DFT results

With PBEsol, we obtain for TaPdS₂ (P-6m2, No. 187) (in the unit cell of VPdS₂) a ρλ figure of merit for basal-plane transport of 15.38 10⁻¹⁶ Ω m² and a c-axis resistivity–mean free path product of 17.42 10⁻¹⁶ Ω m².
Calculations on Al₂PSb (P3m1, No. 156) with LDA yield a theoretical bandgap of 0.2 eV.
Calculations on Ti₃Ir (Immm, No. 71) with LDA yield a theoretical bandgap of 0.0 eV. As measured, Ti3Ir (Pm-3n) has a band gap of 0 eV (a metal, no gap).
Calculations on MnAu₅ (P-62m, No. 189) (at p = 9 GPa) with LDA (VWN) yield an electronic DOS in a window of about ±0.2 eV centered on the Fermi energy of 0.446 states/eV per atom, a spin polarisation near the Fermi level of -31.43 % and a largest on-site spin moment of 3.920 μ_B.
With r2SCAN, we obtain for TlInTeS₄ (I-4, No. 82) a mean atomic volume of 27 Å3/atom.
Calculations on KZnSH (R-3m, No. 166) with HSE06 yield an electron band mass of 0.27 m0.
Calculations on Ca2AgSn (P4/mmm) with HSE06 yield a theoretical bandgap of 0.0 eV.
With HSE06, we obtain for MgCdSTe (P3m1) a theoretical bandgap of 1.6 eV.
With vdW-DF-cx, we obtain for InGaAlAs3 (Cc) (on the lattice of InGaAlP3) a theoretical bandgap of 1.2 eV.
Calculations on MoPt2 (Immm) (-3% uniaxial strain along [010], other dimensions held) with OFR2 yield a theoretical bandgap of 0.0 eV.
With r2SCAN, we obtain for SrMn2H6 (P6/mmm) a magnetization M of 0.8 Bohr magnetons per atom.
With PBEsol, we obtain for Hg2ZnTe3 (Imm2) an E_f of -0.2 eV per atom.